1. Al2In4PSb5 (space group P3m1, trigonal), (0001) plane strained biaxially by -3%: r2SCAN+SOC (remark: doubtful: the gap is so narrow that the bands may be crossed or inverted) computed smallest direct gap 0.087 eV
2. Nb4Rh4Ga2BiSb (space group I-4): LDA (remark: doubtful: it includes the strain energy of another functional's geometry) enthalpy of formation -0.44 eV atom⁻¹
3. TiNiGa (space group P-62m), -0.5% biaxial strain in the (10-10) plane: HSE06 mean atomic volume 13.5 Å³ per atom [measured: unstrained TiNiGa (P-62m): volume = 14.08 Å³/atom (diffraction)]
4. CdBaOPo (space group P63mc, hexagonal), (10-10) plane strained biaxially by +1.5%: vdW-DF2 strain energy 2.392 meV atom⁻¹, mean in-plane stress σ_∥ (positive = tensile) 0.784 GPa
5. Hf2BiNaO6 (space group Imm2, orthorhombic), -2% [001] uniaxial strain: HISS+SOC lowest q = 0 optical phonon frequency ν_opt (minus sign if imaginary) 49.94 cm-1
6. ZrInSeS (space group R3m): GGA-PBEsol average DOS within approximately ±0.2 eV of the Fermi level 0.449 states/eV per atom, Fermi velocity averaged over the Fermi surface 4.567 10⁵ m/s, modulus of rigidity (Hill average) 23.28 GPa, Hill Young's modulus E_H 59.14 GPa, single-crystal elastic constant C11 100.2 GPa, single-crystal elastic constant C12 32.48 GPa
7. Ni2Sc2GeSi (space group P-6m2, hexagonal): PET-OMat-S (machine-learned potential) mean atomic volume 15.4 Å³ per atom
8. Al5N2P2Sb (space group R3m, rhombohedral): PET-OMat-S (machine-learned potential) lowest q = 0 optical phonon frequency ν_opt (minus sign if imaginary) 54.32 cm-1
9. ZrSiC2 (space group R3m, rhombohedral): LDA mean atomic volume 12.8 Å³ per atom
10. ZnSnO3 (zinc metastannate) (space group Amm2, orthorhombic): HSE06 mass density 4.583 g/cm^3, average nearest-neighbor distance 1.961 angstrom, lattice parameter a 3.209 angstrom, b-axis length 5.873 angstrom, unit cell dimension c 8.924 angstrom, average nearest-neighbor distance at the 4-coordinate Sn site 1.947 angstrom
11. Ca2O2Br3 (space group C2/m, monoclinic): r²SCAN enthalpy of formation -1.90 eV atom⁻¹
12. Mo2VSi6 (space group C222): r²SCAN mass density 5.817 g/cm^3, average nearest-neighbor distance 2.499 angstrom, lattice parameter a 4.579 angstrom, b-axis length 7.954 angstrom, unit cell dimension c 6.449 angstrom, average nearest-neighbor distance at the 10-coordinate Mo site 2.609 angstrom
13. Al2PbSi2O8 (space group P-3, trigonal): r2SCAN0 computed smallest direct gap 6.752 eV
14. Cd3Zn4Se7 (space group R3m): HSEsol+SOC mean atomic volume 24.6 Å³ per atom
15. PtRh2Cu (space group I-4m2, tetragonal): r²SCAN ab-plane electron-phonon resistivity at room temperature 6.514 μΩ cm, phonon-limited resistivity along the c axis at room temperature 18.77 μΩ cm, electron-phonon coupling parameter 0.174, mean free path l_e of conduction electrons at room temperature 14.41 nm
16. InSrRb2 (space group P4/mmm, tetragonal): GGA-PBEsol Drude ħω_p (rms average over x, y and z) 3.492 eV, intraband plasma frequency ω_p (E ∥ ab) 3.629 eV, ħω_p,c 3.201 eV, ⟨ρλ⟩ (orientational average) 18.51 10⁻¹⁶ Ω m², ρλ perpendicular to the c-axis 16.93 10⁻¹⁶ Ω m², bulk resistivity × MFP, c direction 22.76 10⁻¹⁶ Ω m²